Simulation summary

We ran MACE-MPA-0 (machine-learned potential) on monoclinic MoTiCr2N4 [P2/m] and found that its V/N is 9.1 A^3/atom.
We ran DFT-PBE on InSb [Pmmn] (+0.5% biaxial strain in the (100) plane) and found that its electronic density of states near the Fermi level (within about 0.2 eV) is 0.630 states/eV per atom, its mean Fermi speed is 7.892 10⁵ m/s, its E(ε) − E(0) is 0.410 meV per atom and its average of the two in-plane principal stresses (tension taken as positive) is 0.243 GPa.
When GdErV2O8 [I-4m2] (+1.2% shear strain between [110] and [001]) is calculated with DFT-PBE, the magnetization M is 0.83 μB/atom.
When Li2SrTa2O7 [I4/mmm] (+2.4% biaxial strain in the (001) plane) is calculated with DFT-PBE, the theoretical energy gap is 2.18 eV. Experimentally, unstrained Li2SrTa2O7 (I4/mmm) has a band gap of 3.9 eV (powder, diffuse reflectance).
When tetragonal Sr6N2PSb [P4/mmm] is calculated with PET-OMat-S (machine-learned potential), the elastic stiffness coefficient c44 is 34.05 GPa.
When Ba2HfZrO6 [Fm-3m] (-1% biaxial strain in the (001) plane) is calculated with DFT-PBEsol, the theoretical smallest direct gap is 3.265 eV.
We ran HSE06@PBE on monoclinic SnGe5Se6 [Pm] (remark: doubtful: the step to a band edge, which was taken from another method's bands, may not hold here) and found that its theoretical energy gap is 0.42 eV.
When orthorhombic Pt4Co2Ge3 [Amm2] is calculated with optB88-vdW (remark: doubtful: it includes the strain energy of another functional's geometry), the ΔE_f is -0.22 eV atom⁻¹.
We ran RPBE on rhombohedral Ru4SnSi3 [R3] (remark: doubtful: the gap is so narrow that the bands may be crossed or inverted) and found that its theoretical smallest direct gap is 0.159 eV.
We ran DFT-r2SCAN on hexagonal HfN [P63/mmc] ((0001) in-plane biaxial strain of -3%) (remark: doubtful) and found that its mean Fermi speed is 5.374 10⁵ m/s.
We ran PET-OMat-S (machine-learned potential) on tetragonal MoMn3Zn4 [P4/mmm] and found that its elastic stiffness coefficient c11 is 107.7 GPa, its elastic stiffness coefficient c12 is 134.0 GPa, its elastic stiffness coefficient c13 is 89.24 GPa, its elastic stiffness coefficient c33 is 149.1 GPa and its elastic stiffness coefficient c44 is 90.59 GPa.
When cubic Pb4C3Ge [P-43m] is calculated with MACE-MPA-0 (machine-learned potential), the V/N is 22.1 A^3/atom.